First-principles data

crystal & symmetry & case & lab value & functional & remark & theoretical VBM–CBM gap [eV] \\
\hline
PbSnO3 & C2/m & +1.5% biaxial strain in the (001) plane, other dimensions held & unstrained PbSnO3 (Fd-3m): band gap = 2.8 eV (powder, UV-vis diffuse reflectance) & revPBE0 & doubtful: the k-points may have missed a band edge, or a crossing of bands & 3.8 \\
BeCN2 & I-42d & +1.5% biaxial strain in the (001) plane & - & PBE0 & - & 6.7 \\
C2F3N & P21/c & at 1.5 GPa & - & r2SCAN+rVV10+SOC & - & 7.2 \\
4H-SiC & P63mc & +1.2% shear strain between [1-100] and [0001] & unstrained SiC (4H, P63mc): band gap = 3.26 eV (below 5 K) & HSE06 & - & 3.1 \\
CsScTe$_{2}$ & P6$_{3}$/mmc, no. 194 & - & - & GW (G₀W₀@HSE06) & - & 2.1 \\
Ba$_{4}$YSbS$_{8}$ & Cmmm, no. 65 & - & - & HSE06 & - & 1.3 \\
C$_{30}$H$_{20}$ & P$\bar{1}$, no. 2 & pressure: 1 GPa & - & LDA & - & 1.4 \\
CaCuBi & Pnma & - & - & PBEsol+D3 & - & 0.0 \\
La$_{4}$Rh$_{2}$Cu$_{3}$Au & Cm, no. 8 & (001)-plane biaxial strain: +1% & - & r2SCAN & - & 0.0 \\
HfFePd$_{6}$ & P4/mmm, no. 123 & (001)-plane biaxial strain: -1.6% & - & HSE06 & - & 0.0 \\
Sc$_{2}$SbTe & Pmmn, no. 59 & - & - & HSEsol & - & 0.0 \\
TiPd$_{2}$Ag$_{4}$ & C2/m, no. 12 & uniaxial strain ∥ [010]: -1% & - & OFR2 & - & 0.0 \\
MnGeS$_{4}$ & C2/m, no. 12 & - & - & PBEsol+DMFT & - & 0.5 \\
InSc3O6 & Cm & on the lattice of InGa3O6 & - & LDA & - & 3.6 \\
AuHg$_{2}$GaS$_{4}$ & I$\bar{4}$2m, no. 121 & - & - & vdW-DF3-opt2 & - & 0.0 \\
BiF$_{3}$ & Cmcm, no. 63 & - & - & evGW0@PBEsol & - & 7.2 \\
C$_{8}$H$_{7}$ClO$_{2}$Ru & P$\bar{1}$, no. 2 & - & - & LDA & - & 2.5 \\
InB$_{7}$P$_{6}$As$_{2}$ & P3m1, no. 156 & (0001)-plane biaxial strain: +1.6% & - & rMS-RPBEl & - & 0.0 \\
Mg$_{3}$PdGa$_{3}$Sn$_{2}$ & P$\bar{6}$2m, no. 189 & - & - & AM05 & - & 0.0 \\
Mg5VO6 & C2/m & - & - & HSE06 & - & 3.1 \\
La$_{2}$Ga$_{4}$Si$_{4}$ON & P4/mmm, no. 123 & - & - & PBEsol & - & 0.0 \\
TaNbSn$_{4}$ & I422, no. 97 & - & - & HSE12s & - & 0.0 \\
Ag$_{2}$CaSnO$_{4}$ & P2/m, no. 10 & - & - & HSE06 & - & 1.0 \\
Sr$_{2}$AuO$_{2}$I & R$\bar{3}$m, no. 166 & - & - & r2SCAN & - & 2.8 \\